Crystal & Symmetry & Case & Method & Remark & Result & experiment \\
\hline
Ti$_{2}$CO & R$\bar{3}$m, rhombohedral & - & MACE-MPA-0 (machine-learned potential) & - & Hill shear modulus 117.8 GPa; E$_{VRH}$ 298.2 GPa; second-order elastic constant C$_{11}$ 391.3 GPa; second-order elastic constant C$_{12}$ 128.9 GPa; second-order elastic constant C$_{13}$ 124.3 GPa; second-order elastic constant C$_{33}$ 377.9 GPa & - \\
HfGe2N4 & R3m & neutral Hf vacancy (6-fold site), 28-atom cell & PBEsol & - & average displacement of first-nearest-neighbor atoms away from the defect site 0.033 Å; displacement d$_{max}$ of the most displaced host atom 0.090 Å & - \\
Si & - & N$_{Si}$ center, on 1 of 54 sublattice sites & PBE & doubtful & net magnetic moment of the simulation cell (spin only) 0.247 μ_B; maximum spin magnetic moment on a single atom 0.017 μ_B & - \\
YAlO$_{3}$ (11$\bar{2}$0) surface & R$\bar{3}$c, rhombohedral & 5.3 Å thick & HSE06@PBE & - & calculated energy band gap 5.5 eV & - \\
Sc$_{2}$O$_{3}$ & R$\bar{3}$c, rhombohedral & - & LDA & - & Hill shear modulus 88.06 GPa; E$_{VRH}$ 230.4 GPa; second-order elastic constant C$_{11}$ 349.3 GPa; second-order elastic constant C$_{12}$ 177.3 GPa; second-order elastic constant C$_{13}$ 130.8 GPa; second-order elastic constant C$_{33}$ 261.6 GPa & Sc2O3 (Ia-3): Young's modulus 225 GPa (ceramic); Sc2O3 (cubic, Ia-3): shear modulus 90 GPa (293 K) \\
oldhamite (CaS) & - & (001) slab, 11.3 Å thick & PW91 & - & calculated energy band gap 2.5 eV & bulk CaS (Fm-3m): band gap 4.43 eV \\
γ-InSe & - & two-dimensional crystal, 2 monolayers & PBE+D3 & - & IP 5.6 eV & - \\
GaAlN2 & P3m1 & - & r²SCAN & doubtful: it includes the strain energy of another functional's geometry & formation enthalpy -1.1 eV per atom & - \\
SnSi$_{2}$C$_{3}$ & I$\bar{4}$m2, tetragonal & neutral C$_{i}$ center, 30 atoms per supercell & PBEsol & doubtful: the moment doesn't fit the electron count, so bands are partly filled on this k-mesh & net magnetic moment of the simulation cell (spin only) 0.815 μ_B; maximum spin magnetic moment on a single atom 0.090 μ_B & - \\
YInSc$_{2}$N$_{4}$ & Pmm2, orthorhombic & - & LDA & - & directionally averaged hole effective mass (harmonic mean) 0.370 mₑ; Hill shear modulus 130.6 GPa; E$_{VRH}$ 322.4 GPa; maximum phonon frequency at Γ (simulation cell) 605.4 cm^-1; formation energy referenced to the Pmmn phases of YScN$_{2}$ and InScN$_{2}$ 8.395 meV per atom; VRH Poisson's ratio 0.234 & - \\
Mg$_{3}$ZnO$_{4}$ & R$\bar{3}$m, rhombohedral & neutral V$_{O}$ center (next to 6 Mg), 32 atoms per supercell & PBE & - & average displacement of first-nearest-neighbor atoms away from the defect site 0.015 Å; displacement d$_{max}$ of the most displaced host atom 0.016 Å & - \\
Zr$_{2}$Sn$_{2}$SeS$_{7}$ & - & two-dimensional crystal & PBEsol & - & mean nearest-neighbor separation 2.549 Å; distance between the outermost atomic planes 3.091 Å; unit cell dimension a 7.287 Å; unit-cell edge length b 12.85 Å; average distance from S to its 3 nearest neighbors 2.571 Å; average distance from Se to its 3 nearest neighbors 2.699 Å & - \\
GaSe (10$\bar{1}$0) surface & P6$_{3}$/mmc, hexagonal & 6.5 Å thick & PBE & - & DOS within ~0.2 eV of E$_{F}$ 0.362 states/eV per atom & - \\
GeSc2Te4 & - & sheet & r²SCAN & - & E$_{vac}$ − E$_{CBM}$ 4.5 eV & - \\
Al$_{2}$CS (11$\bar{2}$0) surface & R3m, rhombohedral & 6.9 Å thick & PBE & - & E$_{vac}$ − E$_{CBM}$ 3.7 eV & - \\
Si$_{2}$GeO$_{6}$ & C222, orthorhombic & - & r²SCAN & - & average electron effective mass 0.54 mₑ & - \\
Al (001) surface & - & 10.0 Å thick & PBEsol & - & work function 4.3 eV & work function 4.41 eV (fcc, (001) face) \\
Ge$_{2}$Si$_{2}$C & R3m, rhombohedral & Ga$_{Si}$ center (site 1 of 4), 25% Ga doping & PBE+D3 & - & DOS within ~0.4 eV of E$_{F}$ 0.202 states/eV per atom & - \\
Sb$_{2}$Te$_{3}$ & R$\bar{3}$m, rhombohedral & two-dimensional crystal, 1 monolayer & PET-MAD-S 1.6+D3(BJ) (machine-learned potential) & - & cleavage energy 0.4 J m⁻² & - \\
Ag$_{2}$BrCl & P4/mmm, tetragonal & - & LDA & - & formation energy referenced to the Fm$\bar{3}$m phases of AgCl and AgBr 9.678 meV per atom & - \\
TaVH & Fdd2, orthorhombic & - & PBE & - & unit cell dimension a 6.586 Å; unit-cell edge length b 9.089 Å; c 9.150 Å; mass density 11.30 g/cm^3; mean nearest-neighbor separation 1.839 Å; shortest interatomic contact 1.805 Å & - \\
theta-Al$_{2}$O$_{3}$ & - & Si$_{Al}$ center (4-fold site), 25% Si doping & PBEsol & - & unit cell dimension a 11.82 Å; unit-cell edge length b 2.868 Å; c 5.875 Å; average of the 4 shortest interatomic distances from the doping site 1.751 Å; relative change in volume per atom -0.298 % & - \\
Ni$_{2}$Cu (11$\bar{2}$0) surface & P$\bar{3}$m1, trigonal & 5.0 Å thick & PBE & - & work function 4.4 eV & - \\
WMoS2Se2 & Pm & - & SevenNet-l3i5+D3(BJ) (machine-learned potential) & - & bulk modulus B 52 GPa & - \\
B20 CoSi & P2$_{1}$3, cubic & neutral V$_{Si}$ center, supercell of 32 atoms, under silicon-rich conditions & PET-OMat-S (machine-learned potential) & - & energy of formation 2.1 eV & - \\
ScInN$_{2}$ (110) surface & P4/mmm, tetragonal & 6.8 Å thick & PBEsol & - & surface energy per unit area 1.1 J m⁻² & - \\
t-Te & - & - & r²SCAN & - & unit cell dimension a 4.622 Å; c 5.905 Å; mass density 5.817 g/cm^3; mean nearest-neighbor separation 2.827 Å; shortest interatomic contact 2.827 Å & a = 4.46, c = 5.93 Å (A8), density 6.25 g/cm³ (hexagonal-rhombohedral) \\
CoGa$_{2}$O$_{4}$ & I4$_{1}$/amd, tetragonal & Sb$_{Co}$ center, on 1 of 4 sublattice sites & PBEsol & doubtful: the moment doesn't fit the electron count, so bands are partly filled on this k-mesh & net magnetic moment of the simulation cell (spin only) 2.343 μ_B; maximum spin magnetic moment on a single atom 2.413 μ_B & - \\
Ga$_{2}$SeS & R3m, rhombohedral & two-dimensional crystal, 3 monolayers & MACE-MPA-0+D3(BJ) (machine-learned potential) & - & cleavage energy 0.3 J m⁻² & - \\
RbKCu6S4 & Cm & - & PET-MAD-S 1.6 (machine-learned potential) & - & V/N 18 Å^3/atom & - \\
ScTlSe$_{2}$ (11$\bar{2}$0) surface & R$\bar{3}$m, rhombohedral & 7.8 Å thick & LAK & - & E$_{vac}$ − E$_{CBM}$ 3.4 eV & - \\
BiSbSeTe2 & P21/m & - & HSE06@PBE & - & calculated energy band gap 0.4 eV & - \\